RbSnInBr4Cl2 [C2, no. 5] ((001) biaxial strain, ε = -2.4%) was studied in PET-OMat-S (machine-learned potential), where its volume per atom equals 38 Å3/atom. InGa5P5Sb [P3m1, no. 156] ((0001) biaxial strain, ε = +2.4%) was studied in HSE06, where its volume per atom equals 23 Å3/atom. Experimentally, unstrained Ti2Se (Pnnm) has a volume of 16.46 Å³/atom (diffraction). Ti2Se [P63/mmc] (-1.2% biaxial strain in the (0001) plane) was studied in r2SCAN, where its volume per atom equals 17 Å3/atom. Within HSE06, LaPdZnPb2 [I-4m2] is found to have a volume per atom of 25 Å3/atom. ordered In0.75Ga0.25Se0.5S0.5 [R3m, no. 160] (3 GPa) was studied in r2SCAN+rVV10, where its volume per atom equals 25 Å3/atom. AgGa2Ge [P4/mmm, no. 123] was studied in OFR2 (remark: doubtful: it relaxed to a cell whose proportions differ from the given one's by over 8%), where its volume per atom equals 18 Å3/atom. CaLaPdAu [F-43m, no. 216] was studied in HSE06, where its volume per atom equals 25 Å3/atom. Within MACE-MPA-0 (machine-learned potential), HfCu4Au [F-43m, no. 216] is found to have a volume per atom of 14 Å3/atom. Within PET-OMat-S (machine-learned potential), ScZr2Ge6 [P6/mmm, no. 191] is found to have a volume per atom of 20 Å3/atom. Within PBEsol, Ba2LaTaO6 [C2/m, no. 12] ((001) biaxial strain, ε = -1%) is found to have a volume per atom of 16 Å3/atom. α-nitrogen (N) (4.5 GPa) was studied in SevenNet-0+D3(BJ) (machine-learned potential), where its volume per atom equals 15 Å3/atom. Within B3LYP, FrCsPb2F6 [Fm-3m, no. 225] ((111) biaxial strain, ε = -2.4%) is found to have a volume per atom of 23 Å3/atom.